Computed values

* Pb4CdSTe4 [R-3m]: LDA volume per atom 29 A^3/atom
* Sn7SSe5Te [R3m]: PET-OMat-S (machine-learned potential) volume per atom 28 A^3/atom
* Zn4SeSPo2 [I-4], +3% uniaxial strain along [110], other dimensions held: PBEsol+D3 elastic strain energy 6.269 meV atom⁻¹, uniaxial stress (+ tensile, − compressive) 2.553 GPa
* Sc2SnSe4 [C2/m]: AM05 volume per atom 26 A^3/atom
* rhombohedral LaFeO3 [R-3c]: N12 (remark: doubtful) formation energy per atom -2.4 eV per atom; vs lab value: LaFeO3 (Pnma): formation enthalpy = -1374 kJ/mol (298 K)
* Co4NbV3 [I4/mmm]: PET-OMat-S (machine-learned potential) bulk elastic modulus 209 GPa
* ZnAl2SiP4 [I-42m]: PBEsol (remark: without LO-TO splitting) highest phonon wavenumber at q = 0 (without LO–TO splitting) 472 cm^-1
* Y2BiO2 [I4/mmm], +4.5% uniaxial strain along [100], other dimensions held: PBEsol (remark: doubtful) elastic strain energy 15.22 meV atom⁻¹
* Pb2CdSnTe4 [R3m]: PET-OMat-S (machine-learned potential) formation energy per atom -0.3 eV per atom
* Zn2SeTe [I-42d]: TASK hole conductivity effective mass (directional harmonic mean) 0.377 mₑ
* Cd2Zn2STe3 [Pm], on the lattice of Hg2Zn2STe3: PET-OMat-S (machine-learned potential) (remark: without LO-TO splitting) highest phonon wavenumber at q = 0 (without LO–TO splitting) 228 cm^-1
* CuNO3 [R-3c]: PBEsol (remark: without LO-TO splitting) highest phonon wavenumber at q = 0 (without LO–TO splitting) 1243 cm^-1
* CaSnF6 [Fm-3m]: r2SCAN+rVV10+SOC formation energy per atom -3.3 eV per atom
* MgCd6Se6Te [R3m]: LDA volume per atom 28 A^3/atom
* Cd3HgZn2Te6 [P3m1], at 1 GPa: HSE06 cell parameter a 4.504 Å, lattice constant c 22.18 Å, mass per unit volume 6.114 g/cm^3, avg. NN distance rNN 2.731 Å, distance from zinc to the closest atom in its first coordination shell 2.645 Å, longest Zn bond length in the first coordination shell 2.714 Å
* BaZnGa [P4/nmm]: PBEsol electron-phonon resistivity at 300 K 74 uOhm cm
* Pb3MgS3Se [R3m]: PBEsol volume per atom 24 A^3/atom
* CrB-type YGe, -3.6% uniaxial strain along [100]: MS-B86bl density of electronic states g(E) within roughly 0.2 eV on either side of the Fermi level 0.548 states/eV per atom, average band velocity magnitude at EF 4.335 10⁵ m/s, uniaxial stress (+ tensile, − compressive) -4.032 GPa
* Cu3BiTe4 [C2/m]: HISS calculated electronic band gap 0.0 eV
* SrCu2Se2 [P-3m1]: LDA wavenumber of the lowest-lying optical phonon at the Brillouin zone centre (negative if imaginary) 41.60 cm^-1
* MgAl2Se4 [I-42m], +3% biaxial strain in the (001) plane: r2SCAN+D3(BJ) static εr 8
* ZnGa2GeN4 [I-42m]: HSE06+BSE refractive index at 589 nm including excitonic effects 2.406
* BaSrAlGa3O8 [P3]: r²SCAN ω_max(Γ) of the simulation cell 885.7 cm^-1
* Sc3Ir2In [P4/mmm]: HISS calculated electronic band gap 0.0 eV